Simulation summary

[DFT (PBE)] KMnCrCl6 (Pc): net magnetic moment μ = 0.89 μ_B/atom
[r2SCAN meta-GGA] Na2AgI4 (P6_3/mmc, hexagonal): atomic volume = 36.8 A^3/atom
[r2SCAN+rVV10] Sr3Cu2Zn2P4 (P-3m1, trigonal): net magnetic moment μ = 0.00 μ_B/atom
[r2SCAN+rVV10] Pb4SiO4Br4 (P2_1/c, monoclinic): E_f = -1.64 eV/atom
[DFT (PBE)] Zr2CuAl5 (I4/mmm, tetragonal): atomic volume = 16.8 A^3/atom
[G0W0@r2SCAN] cubic perovskite cesium calcium bromide, start: r²SCAN: minimum direct band gap E_g (G0W0 on r2SCAN) = 7.52 eV, direct QP gap minus fundamental QP gap (G_0W_0 from r2SCAN) = 0.25 eV
[r2SCAN meta-GGA] TaRu3C (Pm-3m, cubic): E_f = -0.08 eV/atom
[r2SCAN meta-GGA] Sc3MgAu2In3 (P-62m, hexagonal), spin-restricted: computed E_gap = 0.00 eV
[r2SCAN+U] Ba2CoSi2O7 (P-42_1m, tetragonal): net magnetic moment μ = 0.00 μ_B/atom
[r2SCAN meta-GGA] HfTi2Al (Cmcm, orthorhombic): crystal density = 7.01 g/cm3, decomposition energy ΔE_d (compound minus competing phases) = 16 meV atom⁻¹, crystal binding energy relative to isolated atoms = 5.10 eV/atom, N(E_F) = 0.53 per eV per atom
[DFT (PBE)] RbY2H7 (P-3m1, trigonal): computed E_gap = 0.25 eV
[DFT (PBE)] K3LaF6 (P21/c): crystal density = 2.94 g/cm3, decomposition energy ΔE_d (compound minus competing phases) = 18 meV atom⁻¹, crystal binding energy relative to isolated atoms = 4.68 eV/atom
[HSE06 hybrid DFT] KLiMgCl4 (I-4, tetragonal): computed minimum vertical gap between the valence and conduction bands = 6.56 eV
[HSEsol] ordered Ba0.2Sr0.8O (I4/m, tetragonal): atomic volume = 17.4 A^3/atom
[HSE06 hybrid DFT] tungsten hexachloride (R-3, rhombohedral): computed minimum vertical gap between the valence and conduction bands = 2.59 eV
[r2SCAN meta-GGA] Cd2TcO4 (Pbam): crystal density = 7.45 g/cm3, decomposition energy ΔE_d (compound minus competing phases) = 4 meV atom⁻¹, crystal binding energy relative to isolated atoms = 4.26 eV/atom
[r2SCAN+rVV10] K2FeInO4 (I-4, tetragonal): net magnetic moment μ = 0.00 μ_B/atom
[DFT (PBE)] Dy3Cu4Ge4 (Immm) (remark: 4f levels left out): computed E_gap = 0.00 eV
[r2SCAN meta-GGA] Li9BN4 (C2/c, monoclinic): crystal density = 1.58 g/cm3, decomposition energy ΔE_d (compound minus competing phases) = 39 meV atom⁻¹, crystal binding energy relative to isolated atoms = 3.45 eV/atom
[the learned potential PET-OMATPES, at its own relaxed structure and not DFT's] Lu11Ni6In2 (Cm, monoclinic): volume after relaxation with a machine learning potential = 21.57 A^3/atom, MLIP formation energy (MLIP-relaxed structures) = -0.412 eV/atom, MLIP energy above competing phases (MLIP-relaxed structures) = 52 meV atom⁻¹
[r2SCAN meta-GGA] MnCoB2 (Pmn2_1, orthorhombic) (remark: the magnetic order is undecided): net magnetic moment μ = 0.00 μ_B/atom; vs measured: Co0.5Mn0.5B (alloy, Pnma): saturation moment per atom = 0.4245 μB (VSM)
[HSE06 hybrid DFT] LaAcH2Cl4 (Pm, monoclinic): E_f = -2.02 eV/atom
[HSE06 hybrid DFT] HfMoO4(TeO3) (P1, triclinic): computed minimum vertical gap between the valence and conduction bands = 4.88 eV
[DD-r2SCANH with spin-orbit coupling] Ag2VO4 (C2/m, monoclinic): offset of the lowest direct gap above the band gap computed with DD-r²SCANH = 0.15 eV